Formula	Symmetry	System	measured	Functional	Remark	Result
RbMg4As3	P4/mmm	-	-	PET-OMAD-S+D3(BJ) (machine-learned potential)	-	E<sub>f</sub> -0.6 eV atom⁻¹
ScRhSnAl<sub>4</sub>	P4/mmm, no. 123	-	-	HSE06	-	calculated band-gap energy 0.0 eV
ordered Mg<sub>0.4</sub>Zn<sub>0.6</sub>S<sub>0.8</sub>Te<sub>0.2</sub>	R3m, no. 160	-	-	M08-SO	-	photon energy at which the absorption coefficient reaches 10 μm⁻¹ 5.554 eV; reflectivity at 589 nm 12.78 %; refractive index n (λ = 589 nm) 2.113; optical constant k at λ = 589 nm 0.000; refractive index n (λ = 193 nm) 2.903; optical constant k at λ = 193 nm 0.363
HgPtF6	No. 148	-	-	PBEsol	doubtful	directional harmonic mean hole mass ⟨1/m<sub>h</sub>*⟩⁻¹ 3.086 m_0
rhombohedral LaGaO3	R-3c	-	volume = 11.91 Å³/atom (diffraction)	r2SCAN	-	average volume per atom 12 Å³ per atom
Fe3Co4Ni5	Pmm2	+1.5% biaxial strain in the (001) plane, other dimensions held	-	PBEsol	-	average distance from each atom to its closest neighbor 2.469 angstrom; minimum distance from Fe to its nearest neighbors 2.459 angstrom; longest center-to-vertex distance in the Fe coordination polyhedron 2.505 angstrom
Mg2GaVO6	R3	-	-	TM	-	electron band mass 1.31 m_0
LaMnNP	P4/nmm, no. 129	FM spin arrangement	-	r2SCAN	doubtful	E<sub>f</sub> -1.3 eV atom⁻¹
MoTlOCl4	C2	-	-	LDA	-	total magnetic moment per atom 0.1 μB/atom
Ga4B3As7	R3m	-	-	MS1	doubtful: it includes the strain energy of another functional's geometry	E<sub>f</sub> 0.0 eV atom⁻¹
Ti<sub>2</sub>Co<sub>4</sub>CuRh	P4/mmm, no. 123	at 10 gigapascals	-	PBEsol+DMFT	-	largest long-lived d-shell local moment in the paramagnetic state 0.298 μ_B; maximum instantaneous local moment of a d shell 1.621 μ_B; quasiparticle mass renormalization 1.497
ordered W<sub>0.5</sub>Mo<sub>0.5</sub>S<sub>0.5</sub>SeTe<sub>0.5</sub>	P3m1, no. 156	-1% (0001) biaxial strain	-	BEEF-vdW	-	calculated band-gap energy 0.0 eV
ordered Mg<sub>0.25</sub>Hg<sub>0.75</sub>Se<sub>0.25</sub>Te<sub>0.75</sub>	P3m1, no. 156	-	-	PET-MAD-S 1.6 (machine-learned potential)	-	E<sub>f</sub> -0.4 eV atom⁻¹
Mn<sub>3</sub>PtNi<sub>2</sub>	Pmma, no. 51	-	-	PBEsol+DMFT	-	largest long-lived d-shell local moment in the paramagnetic state 3.728 μ_B; maximum instantaneous local moment of a d shell 3.855 μ_B
V<sub>10</sub>CuAu	C2/m, no. 12	+4.5% shear, axes [010] and [100]	-	r2SCAN	-	density of states within about 0.4 eV of the Fermi energy 1.020 states/eV per atom; energy difference ΔE with respect to the unstrained lattice 5.543 meV atom⁻¹; σ<sub>shear</sub> 2.953 GPa
Ti2GeN	R-3m	-	-	PET-MAD-S 1.6 (machine-learned potential)	-	E<sub>f</sub> -1.3 eV atom⁻¹
Al<sub>3</sub>PAsSb	P3m1, no. 156	-	-	rev-vdW-DF2	-	directional harmonic mean hole mass ⟨1/m<sub>h</sub>*⟩⁻¹ 0.247 m_0
rubidium dibromoiodide (RbIBr<sub>2</sub>)	R-3m, no. 166	uniaxial strain ∥ [0001]: +1.2%	-	HSE06	-	average volume per atom 56 Å³ per atom
RuCoNi	P3m1, no. 156	-	-	r2SCAN	without LO-TO splitting	top zone-centre optical mode 289 cm^-1
CrMn<sub>2</sub>I<sub>6</sub>	C2/m, no. 12	+1% (001) biaxial strain	-	PBEsol+SOC	-	total magnetic moment per atom 1.6 μB/atom
La<sub>2</sub>PtBi<sub>2</sub>	P6<sub>3</sub>/mmc, no. 194	-	-	SevenNet-l3i5 (machine-learned potential)	-	elastic stiffness coefficient c<sub>44</sub> 25.85 GPa; Poisson's ratio (Voigt–Reuss–Hill average) 0.384; speed of sound (longitudinal, polycrystalline) 3.054 km s⁻¹; polycrystalline transverse sound velocity 1.325 km s⁻¹; Debye temperature derived from elastic moduli 141.4 K
PtPd<sub>3</sub>Ge<sub>2</sub>Si<sub>2</sub>	P4mm, no. 99	-	-	PBEsol	-	average volume per atom 15 Å³ per atom
La<sub>4</sub>Ni<sub>3</sub>PtO<sub>10</sub>	P-1, no. 2	-	-	PBEsol	-	total magnetic moment per atom 0.2 μB/atom
scandium disilicide (ScSi<sub>2</sub>)	I4/mmm, no. 139	-	ScSi2 (P6/mmm): volume = 15.02 Å³/atom (diffraction)	r2SCAN	-	average volume per atom 17 Å³ per atom